| crystal | symmetry | system | method | result | measured |
|---|---|---|---|---|---|
| TiWO5 | Cmcm | - | r²SCAN+U | density 4.37 g/cm^3 | - |
| trigonal ordered Hf1.5Zr1.5W2N3S4Cl2F | #143 | - | r2SCAN meta-GGA | ΔHf -1.75 eV/atom | - |
| TlBiO3 | R-3 | - | r²SCAN+rVV10 | density 8.33 g/cm^3; energy above the convex hull of competing phases 166 meV per atom; atomisation energy per atom 3.62 eV/atom | - |
| hexagonal LaB3N4 | #190 | - | r²SCAN+rVV10 | ΔHf -1.42 eV/atom | - |
| orthorhombic Hg2CdTe2Se | #36 | interstitial Ag | r²SCAN+rVV10 | E_bind (single Ag interstitial) -1.25 eV; volume occupied by a single inserted Ag atom 23.5 Å3; total magnetic moment of the cell with one extra Ag atom relative to the pristine cell 0.00 μB | - |
| triclinic Li2Mo2Se3(001) surface | #2 | - | r2SCAN meta-GGA | surface energy 0.25 J m⁻² | - |
| monoclinic NaBiTe2 | #15 | - | HSE06 with spin-orbit coupling | ΔEg (smallest vertical gap minus band gap, HSE06 with SOC) 0.10 eV; decrease in the HSE06 bandgap on including SOC 0.64 eV | - |
| trigonal GdBi4CrGe6Te15(0001) surface | #143 | - | r²SCAN+rVV10 | surface energy 0.16 J m⁻² | - |
| double perovskite Ba2DyTaO6 | #87 | neutral O monovacancy, O-rich regime | r2SCAN meta-GGA | energy of formation 6.94 eV | - |
| tetragonal YHf2Au7(001) surface | #123 | - | r2SCAN meta-GGA | surface energy 1.19 J m⁻² | - |
| LaGdSiO5 | P21/c | - | r2SCAN meta-GGA | calculated VBM–CBM gap 4.93 eV | - |
| rhombohedral Ba6BiSc(BO3)6 | #148 | - | r²SCAN+rVV10 | B0 86 GPa | - |
| orthorhombic Cr5Si | #65 | - | DFT (PBEsol) | magnetic moment per atom 0.00 μ_B/atom | - |
| ScNi3Cu2 | Cmmm | (131) surface, no spin | r2SCAN meta-GGA | work function Φ 4.39 eV | - |
| orthorhombic NaGa5S8 | #36 | - | r²SCAN+rVV10 | mean atomic volume 22.0 Å³ per atom | - |
| tetragonal MgCrZr2N4 | #139 | - | r2SCAN meta-GGA | mean atomic volume 11.0 Å³ per atom | - |
| cubic Co3IrSi8(111) surface | #221 | NM calculation | r2SCAN meta-GGA | work function Φ 5.12 eV | - |
| orthorhombic Ca2Au3Sb | #25 | - | r2SCAN meta-GGA | elastic shear modulus 25 GPa; Young's modulus 67 GPa | - |
| tetragonal V2O5 | #85 | - | HSEsol | calculated VBM–CBM gap 2.48 eV | V2O5 (orthorhombic Pmmn): optical gap = 2.08 eV (powder, 300 K, UV-vis diffuse reflectance) |
| monoclinic NdYAl2O6 | #11 | - | r2SCAN meta-GGA | density 6.10 g/cm^3; energy above the convex hull of competing phases 14 meV per atom | - |
| rhombohedral BaSrIr(01-12) surface | #166 | - | r²SCAN+rVV10 | work function Φ 2.38 eV | - |
| orthorhombic RbAgTe | #51 | - | HSE06 hybrid DFT | calculated VBM–CBM gap 2.02 eV | - |
| orthorhombic PtAg2 | #71 | - | r²SCAN+rVV10 | density 14.04 g/cm^3; energy above the convex hull of competing phases 49 meV per atom; atomisation energy per atom 4.16 eV/atom; electronic DOS g(EF) 0.28 per eV per atom | - |
| monoclinic Ca9(OH)16Te·H2O | #8 | - | r²SCAN+rVV10 | ΔHf -1.95 eV/atom | - |